Compound; Symmetry; Case; Functional; Remark; Result; measured
tetragonal MgLi2GeS4; I-42m; using the MgLi2SnS4 cell parameters; DFT-PBEsol; -; CBM effective mass 0.34 m₀; -
Pb4SnSTe4; I4mm; -; DFT-r2SCAN; -; V/N 33.3 A^3/atom; -
tetragonal Ta2W2Ru; I4/mmm; -; PBEsol+DMFT; -; "largest lasting magnetic moment of any d shell in the paramagnetic regime 0.144 Bohr magnetons; largest instantaneous d-shell magnetic moment 1.510 Bohr magnetons; quasiparticle mass enhancement 1.068"; -
cubic ZnPd2In; Fm-3m; -; DFT-HSE06; -; "density of electronic states g(E) within roughly 0.2 eV on either side of the Fermi level 0.291 states/eV per atom; mean magnitude of the group velocity on the Fermi surface 12.33 10⁵ m/s"; -
In2BSbAs2; Imm2; -0.5% uniaxial strain along [100]; DFT-HSE06; -; density of electronic states g(E) within roughly 0.2 eV on either side of the Fermi level 0.048 states/eV per atom; -
hexagonal MgWN2; P6_3/mmc; -; DFT (LDA); -; mh* (harmonic average over directions) 0.368 m₀; -
monoclinic BaSrTiSe4; P2_1/m; -; vdW-DF3-opt1; doubtful; mh* (harmonic average over directions) 0.814 m₀; -
orthorhombic Zn3STe2; Imm2; -; DFT-PBEsol; -; Debye temperature from elastic constants 254.9 K; -
C2N2Se; Cmce; at 6 GPa; HSE06+D3(BJ); -; calculated direct band gap 4.107 eV; -
rhombohedral Nb4W2AgCu; R-3m; -; DFT-PBEsol; -; V/N 16.4 A^3/atom; -
monoclinic Ba2TiO2S2; P2_1/m; -; DFT-PBEsol; -; V/N 22.7 A^3/atom; -
monoclinic Nb2Ni2Zn3; C2/m; -; DFT-r2SCAN; -; "shortest bond length from Ni to its first coordination sphere 2.408 Å; first-shell Ni bond distance (max.) 2.832 Å"; -
tetragonal Fe2Rh5Pt; I4/mmm; -; MS-PBEl; -; magnetization M 0.97 μB per atom; -
tetragonal AlTaNi2; P4/mmm; -; DFT-HSE06; doubtful; mean magnitude of the group velocity on the Fermi surface 5.935 10⁵ m/s; -
tetragonal CoCu2Ni2; I4mm; -; DFT-PBEsol; -; magnetization M 0.46 μB per atom; -
Tl4MnSnF12; R-3m; +1% biaxial strain in the (0001) plane, other dimensions held; DFT-r2SCAN; -; "avg. NN distance rNN 2.145 Å; shortest bond length from Tl to its first coordination sphere 2.991 Å; first-shell Tl bond distance (max.) 3.101 Å"; -
Ta3W3Ti2; Immm; at 12 GPa; DFT-HSE06; -; density of electronic states g(E) within roughly 0.2 eV on either side of the Fermi level 0.663 states/eV per atom; -
fcc Ar; -; at p = 3 GPa; vdW-DF3-opt2; doubtful; mh* (harmonic average over directions) 1.592 m₀; -
rhombohedral In2Ga2Al3As7; R3m; -; DFT-HSE06; -; calculated bandgap 1.11 eV; -
rhombohedral Pb6CdSTe6; R3m; ε_biax = -0.5% in the (0001) plane; DFT-r2SCAN; -; "strain-induced change in total energy 0.369 meV atom⁻¹; mean biaxial stress (tension positive) -0.338 GPa"; -
RhPd3; Cmmm; -; DFT-HSE06; -; bulk modulus B 204 GPa; -
Li2YAsO4; P2/m; -; SCAN+rVV10; doubtful; CBM effective mass 0.58 m₀; -
Ir4CoAl5; P4/mmm; -; DFT-PBEsol; -; "lattice constant a 2.965 Å; length of lattice vector c 14.75 Å; crystal density 12.33 g/cc; avg. NN distance rNN 2.547 Å"; -
tetragonal YVS4; I4_1/a; -; PET-OMAD-S (machine-learned potential); without LO-TO splitting; ω_max(Γ) 458 cm⁻¹; -
monoclinic GeO2; P2_1/c; -; DFT-PBEsol; -; V/N 14.2 A^3/atom; GeO2 (P42/mnm): volume 9.22 Å³/atom (diffraction)
Sc2PSb; P63/mmc; -; DFT (LDA); -; "density of electronic states g(E) within roughly 0.2 eV on either side of the Fermi level 0.346 states/eV per atom; Hill-averaged shear modulus GH 41.45 GPa; VRH Young's modulus 107.9 GPa; elastic stiffness c11 116.2 GPa; elastic stiffness c12 59.48 GPa; elastic stiffness c13 85.14 GPa"; -
tetragonal Fe3CoPtNi; P4mm; -; DFT (LDA); doubtful: it includes the strain energy of another functional's geometry; ΔHf 0.00 eV per atom; -
cubic NaBaCdSb; F-43m; -; DFT-HSE06; -; "Poisson's ratio from the Hill-averaged bulk and shear moduli 0.321; aggregate compressional wave velocity VP 2.792 km/s; S-wave velocity of the polycrystalline material 1.433 km/s; Debye temperature from elastic constants 148.8 K"; -
CaCd2SSe2; Imm2; -; DFT-HSE06; -; bulk modulus B 47 GPa; -
tetragonal Gd2CuO4; I4/mmm; -0.8% strain applied along the [100] axis; DFT-PBEsol; -; "length of lattice vector c 11.79 Å; crystal density 8.393 g/cc; avg. NN distance rNN 2.112 Å; shortest bond length from Cu to its first coordination sphere 1.914 Å; first-shell Cu bond distance (max.) 1.937 Å; mean ε_trans 0.264 %"; unstrained Gd2CuO4 (I4/mmm): a = 3.89, c = 11.8 Å (diffraction)
monoclinic O2BrF; Cc; -; TASK; -; calculated bandgap 3.83 eV; -
orthorhombic Rh6ZnPt; Cmmm; -; HSE03; -; V/N 13.7 A^3/atom; -